Simulation summary

Mn2GeSe4 (I-42m, #121) | DFT-r2SCAN | V/N 26.4 Å3/atom; vs observed: Mn2GeSe4 (Pnma): volume = 23.35 Å³/atom (diffraction)
Li2CdSiSe2S2 (Pmn21) | DFT-r2SCAN | V/N 22.4 Å3/atom
Ba2CuNbO6 (I4/mmm, #139) | DFT-r2SCAN | V/N 13.6 Å3/atom
Au2TeS (Cm) | r2SCAN+D4 | V/N 24.7 Å3/atom
Cs2HfF6 (P-3m1) | DFT-PBEsol | V/N 19.3 Å3/atom; vs observed: volume = 19.65 Å³/atom (diffraction)
Fe6InGaH2 (Fm-3m, #225) | DFT-r2SCAN | V/N 10.8 Å3/atom
Ba2Cu3O5 (Imm2, #44) | DFT-r2SCAN | V/N 16.1 Å3/atom
Si2H4O(OH)F (P1, #1) | r2SCAN+D4 | V/N 11.9 Å3/atom
KGd2CuS4 (Cmcm, #63) | DFT-r2SCAN | V/N 23.3 Å3/atom
BiVO4 (BVO) (P2_1/m, #11) | DFT-PBE | V/N 16.4 Å3/atom; vs observed: BiVO4 (Pbcn): volume = 13.51 Å³/atom (diffraction)
NiBi2 (P21/m) | r2SCAN+rVV10 | V/N 24.5 Å3/atom
CdAuI3 (R3, #146) | DFT-PBE | V/N 67.4 Å3/atom
Ba4Cr2S4I5 (I4/m) | r2SCAN+rVV10 | V/N 32.8 Å3/atom
KInBr2 (Fm-3m, #225) | r2SCAN+rVV10 | V/N 30.5 Å3/atom
Ni3TaSe4 (P-43m, #215) | r2SCAN+rVV10 | V/N 20.4 Å3/atom
TbYCl6 (P-6, #174) | vdW-DF-cx | V/N 23.1 Å3/atom